Computed values

Task: estimate the HSE result for LaYAl₂O₆ in I4̄2m (-4.5% uniaxial strain parallel to [001]).
Answer: calculated lowest direct band-gap energy E_dir 5.545 eV

Q: What does PET-OMAD-S (machine-learned potential) give for AuCu₅Sn₄Bi₂ in Cm ((001) biaxial strain, ε = -0.75%)?
A: The strain energy per atom is 0.929 meV atom⁻¹ and the average in-plane normal stress (+ tensile, − compressive) is -1.006 GPa.

Task: estimate the PBE+D3 result for Ga₂NAs in P3m1 ((101̄0) biaxial strain, ε = -0.5%).
Answer: average volume per atom 17.0 A^3/atom

Task: estimate the GGA-PBEsol result for hexagonal InGaO₃ in P6₃/mmc ((0001) biaxial strain, ε = -2%) (remark: without LO-TO splitting).
Answer: highest phonon wavenumber at q = 0 (without LO–TO splitting) 645 1/cm

Q: What does PBE+U give for Rb2Cr2Sb2O7 in C2/m?
A: The maximum local spin moment is 2.810 μ_B.

Task: estimate the GGA-PBE result for Cr₂SiO₄ in Fddd (+3% uniaxial strain parallel to [001]).
Answer: lattice parameter along the a axis 5.675 Å, b 9.829 Å, c-axis lattice parameter 11.40 Å, theoretical density 4.095 g/cm3, mean NN distance 1.759 Å and shortest Si–neighbor distance in the first coordination shell 1.651 Å
Experiment gives Cr2SiO4 (Fddd) a = 5.701, b = 9.585, c = 11.165 Å (diffraction, on the paper's own axes).

Task: estimate the r²SCAN result for Ba₃SrTe₄ in Pm3̄m (+2% uniaxial strain parallel to [110]).
Answer: static dielectric constant 12.2

Task: estimate the r2SCAN+D4 result for wurtzite InAs ((112̄0) biaxial strain, ε = -0.5%).
Answer: calculated lowest direct band-gap energy E_dir 0.199 eV
As measured, InAs (wurtzite, P63mc) has a band gap of 0.48 eV (nanostructure, 10 K, polarized photocurrent spectroscopy).

Q: What does GGA-PBE give for Fe₂CoPt in Pmm2 ((001) biaxial strain, ε = +0.8%)?
A: The magnetization M is 1.97 Bohr magnetons per atom.

Task: estimate the DFT-LDA result for tetragonal NaBH₄ in P4₂/nmc (relaxed from P4̄21c).
Answer: average volume per atom 8.1 A^3/atom

Q: What does WC give for Cd₄SSeTe₂ in P3m1 ((0001) biaxial strain, ε = +1.5%)?
A: The average volume per atom is 30.6 A^3/atom.

Q: What does GGA-PBE give for HfZr₂TiO₈ in P4̄m2?
A: The lattice parameter along the a axis is 3.566 Å, the c-axis lattice parameter is 10.55 Å, the theoretical density is 6.648 g/cm3 and the mean NN distance is 2.031 Å.

Task: estimate the RPBE result for filled skutterudite LaFe₄P₁₂ (-0.8% uniaxial strain parallel to [111]).
Answer: DOS near EF (about ±0.4 eV) 0.305 states/eV per atom

Task: estimate the r²SCAN result for NbW in Pm3̄m.
Answer: K0 244 GPa

Q: What does rev-vdW-DF2 give for WMoSeTe₃ in P3m1 ((0001) biaxial strain, ε = -1.5%)?
A: The lattice strain Δd/d0 of the (0001) planes is 0.727 %.

Q: What does GGA-PBE give for Ni₂PAsS₂ in P2₁ ((001) biaxial strain, ε = +2%)?
A: The average volume per atom is 15.3 A^3/atom.